{"formula": "In2TiAlSbAs3", "sg": "Cm, #8", "xc": "PBEsol", "calculated density [g/cm³]": 5.088, "mean NN distance [Å]": 2.540, "lattice constant a [Å]": 13.65, "lattice parameter b [Å]": 4.224, "unit-cell parameter c [Å]": 7.520, "β angle of the conventional unit cell [°]": 101.4}
{"formula": "Cd2AsCl", "sg": "R3m, #160", "xc": "PBE+D3(BJ)", "calculated density [g/cm³]": 4.766, "mean NN distance [Å]": 2.615, "lattice constant a [Å]": 4.454, "unit-cell parameter c [Å]": 20.40, "mean bond length between the Cl site and its 4 nearest neighbours [Å]": 2.842}
{"formula": "NaMgSb", "sg": "P4/nmm, #129", "xc": "r2SCAN", "calculated density [g/cm³]": 3.412, "mean NN distance [Å]": 2.985, "lattice constant a [Å]": 4.642, "unit-cell parameter c [Å]": 7.637, "mean bond length between the Sb site and its 9 nearest neighbours [Å]": 3.164, "measured": "a = 4.653 Å"}
{"formula": "Sr2TiSnO6", "sg": "Fm-3m", "case": "-1% biaxial strain in the (001) plane", "xc": "PBEsol", "calculated density [g/cm³]": 5.845, "mean NN distance [Å]": 2.111, "min. Ti–1NN distance [Å]": 1.922, "distance from titanium to the furthest atom in its first coordination sphere [Å]": 1.956, "strain component in the direction normal to (001) [%]": 0.622}
{"formula": "pyrite-type SiAs2", "sg": "Pa-3", "xc": "PBEsol", "calculated density [g/cm³]": 5.388, "mean NN distance [Å]": 2.456, "lattice constant a [Å]": 6.031, "mean bond length between the As site and its 4 nearest neighbours [Å]": 2.495, "measured": "a = 6.023 Å (diffraction); SiAs2 (Pbam): density = 4.3 g/cm³"}
{"formula": "Ni3Sn", "sg": "Pmmn, #59", "xc": "PBE", "calculated density [g/cm³]": 9.404, "mean NN distance [Å]": 2.564, "lattice constant a [Å]": 4.275, "lattice parameter b [Å]": 5.344, "unit-cell parameter c [Å]": 4.556, "mean bond length between the Ni site and its 12 nearest neighbours [Å]": 2.638}
{"formula": "Al3InN2As2", "sg": "P3m1", "case": "P3m1 order with 6% unlike pairs", "xc": "PBE", "calculated density [g/cm³]": 4.378, "mean NN distance [Å]": 2.123, "lattice constant a [Å]": 3.645, "unit-cell parameter c [Å]": 24.64}
{"formula": "V2S5", "sg": "Pmmn, #59", "xc": "PBE", "calculated density [g/cm³]": 2.183, "mean NN distance [Å]": 2.141, "lattice constant a [Å]": 4.323, "lattice parameter b [Å]": 13.93, "unit-cell parameter c [Å]": 6.626, "minimum nearest-neighbour distance for V [Å]": 2.013, "measured": "V2S5 (phase not stated): density = 3 g/cm³ (specific gravity)"}
{"formula": "MgZnSe2", "sg": "R-3m, #166", "xc": "PBE", "calculated density [g/cm³]": 5.100, "mean NN distance [Å]": 2.707, "lattice constant a [Å]": 3.850, "unit-cell parameter c [Å]": 18.84, "minimum nearest-neighbour distance for Zn [Å]": 2.693}
{"formula": "Cu", "sg": "Fm-3m, #225", "xc": "PBE", "calculated density [g/cm³]": 8.747, "mean NN distance [Å]": 2.574, "lattice constant a [Å]": 3.641, "minimum nearest-neighbour distance for Cu [Å]": 2.574, "measured": "density = 8.93 g/cm³ (wire), a = 3.61 Å (cubic)"}
{"formula": "HfRuN2", "sg": "P-6m2", "xc": "PBE", "calculated density [g/cm³]": 11.57, "mean NN distance [Å]": 2.226, "lattice constant a [Å]": 3.128, "unit-cell parameter c [Å]": 5.211, "mean bond length between the Ru site and its 6 nearest neighbours [Å]": 2.224}
{"formula": "KYScTaO6", "sg": "P4mm, #99", "xc": "PBE+D3(BJ)", "calculated density [g/cm³]": 5.726, "mean NN distance [Å]": 2.118, "lattice constant a [Å]": 3.987, "unit-cell parameter c [Å]": 8.206, "mean bond length between the Sc site and its 5 nearest neighbours [Å]": 2.051}
{"formula": "WMoO6", "sg": "Cmcm", "case": "Cmcm order with 100% unlike pairs", "xc": "PBEsol", "calculated density [g/cm³]": 5.620, "mean NN distance [Å]": 1.810, "lattice constant a [Å]": 7.511, "lattice parameter b [Å]": 7.916, "unit-cell parameter c [Å]": 7.470}
{"formula": "Ag2ZnIn2S5", "sg": "P3m1, #156", "case": "under biaxial strain of +4.5% in the (0001) plane", "xc": "PBE+D3(BJ)", "calculated density [g/cm³]": 4.468, "mean NN distance [Å]": 2.457, "min. Ag–1NN distance [Å]": 2.435, "distance from silver to the furthest atom in its first coordination sphere [Å]": 2.708, "strain component in the direction normal to (0001) [%]": -6.110}
{"formula": "Li2NbPO6", "sg": "R3, #146", "xc": "PBE", "calculated density [g/cm³]": 3.930, "mean NN distance [Å]": 1.821, "lattice constant a [Å]": 4.958, "unit-cell parameter c [Å]": 13.92, "mean bond length between the P site and its 6 nearest neighbours [Å]": 1.744}
{"formula": "GaNbCGe", "sg": "R3m", "xc": "PBE", "calculated density [g/cm³]": 5.899, "mean NN distance [Å]": 2.162, "lattice constant a [Å]": 3.362, "unit-cell parameter c [Å]": 21.33, "mean bond length between the Nb site and its 3 nearest neighbours [Å]": 2.089}
{"formula": "bcc Ta", "xc": "PBE", "calculated density [g/cm³]": 16.48, "mean NN distance [Å]": 2.872, "lattice constant a [Å]": 3.316, "mean bond length between the Ta site and its 8 nearest neighbours [Å]": 2.872, "measured": "density = 16.65 g/cm³ (initial density of shock-compression samples), a = 3.303 Å (body-centered cubic, 293 K)"}
{"formula": "Ge2TeS", "sg": "P4/mmm, #123", "xc": "PBEsol", "calculated density [g/cm³]": 5.579, "mean NN distance [Å]": 2.831, "lattice constant a [Å]": 4.003, "unit-cell parameter c [Å]": 5.662, "mean bond length between the Ge site and its 6 nearest neighbours [Å]": 2.831}
{"formula": "Sn4PbSTe4", "sg": "R3m, #160", "xc": "PBE", "calculated density [g/cm³]": 6.379, "mean NN distance [Å]": 3.080, "lattice constant a [Å]": 4.472, "unit-cell parameter c [Å]": 55.22, "mean bond length between the Pb site and its 6 nearest neighbours [Å]": 3.165}
{"formula": "B2 TiRu", "sg": "Pm-3m", "xc": "PBEsol", "calculated density [g/cm³]": 8.762, "mean NN distance [Å]": 2.637, "lattice constant a [Å]": 3.045, "mean bond length between the Ti site and its 8 nearest neighbours [Å]": 2.637, "measured": "a = 3.06 Å"}
{"formula": "Sb2Se3", "sg": "C2/m, #12", "xc": "PBE+D3(BJ)", "calculated density [g/cm³]": 6.113, "mean NN distance [Å]": 2.667, "lattice constant a [Å]": 14.39, "lattice parameter b [Å]": 3.962, "unit-cell parameter c [Å]": 9.190, "β angle of the conventional unit cell [°]": 94.81, "measured": "Sb2Se3 (orthorhombic, Pnma): density = 5.81 g/cm³"}
{"formula": "YRh2", "sg": "Fd-3m", "case": "-2.25% biaxial strain in the (001) plane", "xc": "PBEsol", "calculated density [g/cm³]": 9.667, "mean NN distance [Å]": 2.727, "min. Y–1NN distance [Å]": 3.032, "distance from yttrium to the furthest atom in its first coordination sphere [Å]": 3.205, "strain component in the direction normal to (001) [%]": 2.611}
{"formula": "Li2MnCo3O8", "sg": "R3m, #160", "xc": "PBE", "calculated density [g/cm³]": 4.721, "mean NN distance [Å]": 1.861, "lattice constant a [Å]": 5.675, "unit-cell parameter c [Å]": 14.13, "mean bond length between the Mn site and its 4 nearest neighbours [Å]": 1.867}
{"formula": "GaB3N2Sb2", "sg": "Pmm2, #25", "xc": "rVV10", "calculated density [g/cm³]": 4.851, "mean NN distance [Å]": 1.709, "lattice constant a [Å]": 3.432, "unit-cell parameter c [Å]": 5.913, "mean distance between the Sb site and its first-shell neighbors [Å]": 2.207}
{"formula": "ScInSe2Te", "sg": "R3m, #160", "xc": "PBE+D3(BJ)", "calculated density [g/cm³]": 5.722, "mean NN distance [Å]": 2.755, "lattice constant a [Å]": 3.971, "unit-cell parameter c [Å]": 28.39, "mean bond length between the In site and its 6 nearest neighbours [Å]": 2.823}
{"formula": "BaPbSn2O6", "sg": "Amm2, #38", "xc": "PBE", "calculated density [g/cm³]": 7.770, "mean NN distance [Å]": 2.196, "lattice constant a [Å]": 4.195, "lattice parameter b [Å]": 8.354, "unit-cell parameter c [Å]": 8.268, "mean bond length between the Ba site and its 4 nearest neighbours [Å]": 2.800}
{"formula": "Ga2TeSe", "sg": "P-6m2", "case": "P-6m2 order with 5% unlike pairs", "xc": "PBE+D3(BJ)", "calculated density [g/cm³]": 5.274, "mean NN distance [Å]": 2.511, "lattice constant a [Å]": 3.933, "unit-cell parameter c [Å]": 32.53}
{"formula": "WN", "sg": "P63mc, #186", "xc": "LDA", "calculated density [g/cm³]": 16.63, "mean NN distance [Å]": 2.146, "lattice constant a [Å]": 5.650, "unit-cell parameter c [Å]": 5.714, "mean bond length between the W site and its 6 nearest neighbours [Å]": 2.170, "measured": "WN (phase not stated): density = 15940 kg/m³"}
{"formula": "Cd3AsBi", "sg": "Cmme, #67", "xc": "PBE", "calculated density [g/cm³]": 6.907, "mean NN distance [Å]": 2.830, "lattice constant a [Å]": 8.267, "lattice parameter b [Å]": 10.33, "unit-cell parameter c [Å]": 6.997, "mean bond length between the Bi site and its 6 nearest neighbours [Å]": 3.119}
{"formula": "Ag4AsBr", "sg": "R-3m", "xc": "PBEsol", "calculated density [g/cm³]": 7.603, "mean NN distance [Å]": 2.628, "lattice constant a [Å]": 4.509, "unit-cell parameter c [Å]": 21.82, "mean bond length between the Br site and its 2 nearest neighbours [Å]": 2.825}
{"formula": "TiMoRh3Co3", "sg": "P-4m2", "xc": "PBEsol", "calculated density [g/cm³]": 10.48, "mean NN distance [Å]": 2.582, "lattice constant a [Å]": 3.685, "unit-cell parameter c [Å]": 7.345, "mean bond length between the Rh site and its 12 nearest neighbours [Å]": 2.607}
{"formula": "TaSbO5", "sg": "Cmcm, #63", "xc": "r2SCAN", "calculated density [g/cm³]": 4.986, "mean NN distance [Å]": 1.890, "lattice constant a [Å]": 7.446, "lattice parameter b [Å]": 9.205, "unit-cell parameter c [Å]": 7.439, "mean bond length between the Sb site and its 5 nearest neighbours [Å]": 1.894}